DFT results

* MnMgF<sub>4</sub> (space group P2<sub>1</sub>/c), Cl<sub>F</sub> (next to 1 Mg and 2 Mn), sublattice concentration 1/24: DFT-HSE06 lattice constant a 5.773 Å, lattice constant b 4.860 Å, lattice constant c 5.735 Å, mean distance from the doped site to its 3 nearest neighbours 2.347 Å, change in volume per atom 2.929 %
* L12 Pd<sub>3</sub>Fe, Sc<sub>Fe</sub>, sublattice concentration 1/8: DFT-PBEsol lattice constant a 3.842 Å, mean distance from the doped site to its 12 nearest neighbours 2.756 Å, change in volume per atom 1.232 %
* γ-molybdenum monocarbide (space group P-6m2), In<sub>Mo</sub>, sublattice concentration 1/18: DFT-r2SCAN lattice constant a 2.931 Å, lattice constant c 2.821 Å, mean distance from the doped site to its 6 nearest neighbours 2.353 Å, change in volume per atom 1.510 %
* CuBSe2 (space group Pna21), Cl substituting for Se (site 1 of 2), 1 in 16: DFT-r2SCAN lattice constant a 6.093 Å, lattice constant b 7.382 Å, lattice constant c 6.111 Å, mean distance from the doped site to its 4 nearest neighbours 2.509 Å, change in volume per atom 1.281 %
* Ba2TaAs3, (100) film, about 13 Å thick (on the ordered crystal's own axes): DFT-PBEsol lattice constant a 5.684 Å, lattice constant b 9.043 Å, mean distance to the nearest neighbour 2.763 Å, height between the outermost atoms 10.48 Å
* InHf<sub>3</sub> (space group P6<sub>3</sub>/mmc): DFT-r2SCAN lattice constant a 6.254 Å, lattice constant c 5.093 Å, density 12.52 g/cm³, mean distance to the nearest neighbour 3.119 Å, mean distance from In to its 12 nearest neighbours 3.123 Å
* Ir<sub>5</sub>Fe (space group Cmmm): DFT-r2SCAN lattice constant a 3.835 Å, lattice constant b 11.45 Å, lattice constant c 3.814 Å
* Bi<sub>3</sub>CuLa<sub>5</sub> (space group P6<sub>3</sub>/mcm), Gd<sub>La</sub> (8-fold site), sublattice concentration 1/20: DFT-PBEsol lattice constant a 9.682 Å, lattice constant c 6.608 Å, mean distance from the doped site to its 8 nearest neighbours 3.370 Å, change in volume per atom -0.429 %
* beta-GaS (space group P63/mmc): r2SCAN+D3(BJ) lattice constant a 3.579 Å, lattice constant c 15.51 Å [lab value: a = 3.587, c = 15.492 Å (quoted experimental value)]
* AgAl3As2Te2 (space group P-4m2), Zn substituting for Ag, 1 in 4: DFT-r2SCAN lattice constant a 4.174 Å, lattice constant c 12.12 Å, mean distance from the doped site to its 4 nearest neighbours 2.661 Å, change in volume per atom -0.796 %
* ScAsS (space group P4/nmm): DFT-r2SCAN lattice constant a 3.666 Å, lattice constant c 8.081 Å, density 4.645 g/cm³, mean distance to the nearest neighbour 2.651 Å, shortest distance between two atoms 2.593 Å
* hexagonal Mn3Ge (space group P63/mmc), Ir substituting for Ge, 1 in 6: DFT-r2SCAN lattice constant a 5.409 Å, lattice constant c 4.385 Å, mean distance from the doped site to its 12 nearest neighbours 2.713 Å, change in volume per atom -1.191 %